Computed values

GGA-PBEsol run on orthorhombic As2BGa2P [Imm2, No. 44] finished: cell volume per atom = 18.4 Å3/atom
GGA-PBEsol run on orthorhombic Ca4Ge4MgZn3 [Imm2, No. 44] finished: cell volume per atom = 21.3 Å3/atom
MACE-MPA-0 (machine-learned potential) run on tetragonal Na2Se4SnZn [I-42m, No. 121], at 2 GPa finished: cell volume per atom = 23.8 Å3/atom
MACE-MPA-0 (machine-learned potential) run on triclinic HKO3S [P-1, No. 2] finished: cell volume per atom = 15.4 Å3/atom
GGA-PBEsol run on B2 TiPd [Pm-3m], at 2.5 GPa finished: cell volume per atom = 15.1 Å3/atom; vs measured: TiPd (Pm-3m) at ambient pressure: volume 16.08 Å³/atom (diffraction)
r²SCAN run on rhombohedral CoNb2Ni3 [R-3m, No. 166] finished: cell volume per atom = 12.6 Å3/atom
rVV10 run on hexagonal krypton [P6_3/mmc, No. 194], +1% uniaxial strain along [1-100] finished: cell volume per atom = 42.3 Å3/atom
r²SCAN run on monoclinic ordered In0.6Sc0.4N [C2/m, No. 12], +3% uniaxial strain along [001] finished: cell volume per atom = 12.4 Å3/atom
HSE06+D3(BJ) run on ZrTi4Se10 [P-3m1], at 3 GPa finished: cell volume per atom = 19.7 Å3/atom
HSE run on orthorhombic Br10CsP2Rb3 [Pmm2, No. 25] finished: cell volume per atom = 37.9 Å3/atom
optB88-vdW run on tetragonal F5Li [I4_1/amd, No. 141] finished: cell volume per atom = 11.7 Å3/atom
MACE-MPA-0 (machine-learned potential) run on tetragonal CuMgO4Zn2 [I-42m, No. 121] finished: cell volume per atom = 12.3 Å3/atom
r²SCAN run on AgYPo2 [Imma] finished: cell volume per atom = 31.3 Å3/atom
GGA-PBEsol run on rhombohedral FePt [R-3m, No. 166] finished: cell volume per atom = 13.5 Å3/atom; vs measured: FePt (P4/mmm): volume 13.70 Å³/atom (diffraction)
r²SCAN run on hexagonal Ag4SrZn [P-6m2, No. 187], +2% biaxial strain in the (0001) plane finished: cell volume per atom = 21.6 Å3/atom
HSE run on tetragonal AgAl5Cu4 [P4/mmm, No. 123], +2.4% uniaxial strain along [110] finished: cell volume per atom = 14.2 Å3/atom
HSE run on monoclinic Al2Ga2S5Se [C2, No. 5], +0.75% biaxial strain in the (001) plane finished: cell volume per atom = 18.3 Å3/atom
HISS run on tetragonal Au3Cu4Rh [I4/mmm, No. 139] finished: cell volume per atom = 14.2 Å3/atom
HSE run on monoclinic Hg2MgS3 [Cm, No. 8], Cm order finished: cell volume per atom = 24.9 Å3/atom
PET-OMat-S (machine-learned potential) run on BaCa4Te3Se2 [Cm], +2.4% biaxial strain in the (010) plane finished: cell volume per atom = 33.5 Å3/atom
MACE-MPA-0 (machine-learned potential) run on NpAu2Ge2 [I4/mmm] (remark: not the ground state) finished: cell volume per atom = 20.3 Å3/atom
HSE run on tetragonal MgNi2Ta [P4/mmm, No. 123] finished: cell volume per atom = 14.8 Å3/atom
GGA-PBEsol run on orthorhombic AlB5V4 [Amm2, No. 38], at 3 GPa finished: cell volume per atom = 9.3 Å3/atom
GGA-PBEsol run on monoclinic HfO5W [Pm, No. 6], +1% biaxial strain in the (001) plane finished: cell volume per atom = 12.9 Å3/atom
r²SCAN run on trigonal As2LaLi3 [P-3m1, No. 164] finished: cell volume per atom = 19.3 Å3/atom
GGA-PBE run on LaCo3PtC [P6/mmm] finished: cell volume per atom = 13.5 Å3/atom
MACE-MPA-0 (machine-learned potential) run on monoclinic AuNaTe2 [C2/m, No. 12] (remark: doubtful: it relaxed to a cell whose proportions differ from the given one's by over 8%) finished: cell volume per atom = 33.9 Å3/atom
HSE run on trigonal Cl6CsHgIn [P312, No. 149] finished: cell volume per atom = 34.9 Å3/atom
GGA-PBEsol run on orthorhombic O2PdRb2 [Immm, No. 71] finished: cell volume per atom = 17.5 Å3/atom
mBEEF run on tetragonal Al2Cu2Rh [P4/m, No. 83] (remark: doubtful: it relaxed to a cell whose proportions differ from the given one's by over 8%) finished: cell volume per atom = 12.6 Å3/atom
GGA-PBEsol run on tetragonal BaO9Sr2Ti3 [P4/mmm, No. 123], -0.5% biaxial strain in the (100) plane finished: cell volume per atom = 12.0 Å3/atom
N12 run on orthorhombic NbRh [Pmma, No. 51] finished: cell volume per atom = 15.5 Å3/atom; vs measured: NbRh (P4/mmm): volume 15.38 Å³/atom (diffraction)